When a sheet of Bi2PV3C6 is calculated with HSEsol (remark: doubtful: it includes the strain energy of another functional's geometry), the ΔE_mix vs. isostructural 2D BiVC₂ and 2D PVC₂ is -81.50 meV/atom. When nitrogen at the oxygen position (N_{O}) (site 3 of 6) in ordered Hf₀.₇₅Zr₀.₂₅O₂ [Pmm2] (12.5% N) is calculated with DFT (PBEsol) (remark: doubtful: the moment doesn't fit the electron count, so bands are partly filled on this k-mesh), the net spin magnetisation per cell is 0.573 Bohr magnetons and the largest local magnetic moment (spin contribution) is 0.293 Bohr magnetons. When the (10-10) surface of hexagonal diamond Si [P63/mmc] (6.6 Å film, hydrogen-capped) is calculated with HSEsol, the electron affinity is 3.42 eV. We ran DFT (PBE) on Bi substituting for Cd in Lu2CdS4 [I41/amd] (1 in 4) and found that its calculated largest energy gap near the Fermi level is 1.491 eV and its calculated energy of the lowest unoccupied state relative to the highest occupied state is 0.000 eV. Experimentally, undoped Lu2CdS4 (Fd-3m) has a band gap of 2.5 eV (powder, 300 K, optical). When a neutral tellurium vacancy (V_{Te}) (next to 3 In and 3 Sb) in a sheet of InSbTe₃ (20-atom cell) is calculated with DFT (PBEsol), the calculated energy of the lowest unoccupied state relative to the highest occupied state is 0.000 eV. We ran PET-OMAD-S+D3(BJ) (machine-learned potential) on ordered Sb₂Se₁.₂₅S₀.₂₅Te₁.₅ [P1] and found that its average volume per atom is 27.0 Å³ per atom. When GaInO₃(112̄0) [R3c] (5.3 Å film) is calculated with DFT (r2SCAN), the ionization energy is 6.98 eV. When gallium at the silicon position (Ga_{Si}) in quartz (SiO₂) [P3₁21] (1 in 9) is calculated with PBE+D4, the net spin magnetisation per cell is 1 Bohr magnetons and the largest local magnetic moment (spin contribution) is 0.198 Bohr magnetons.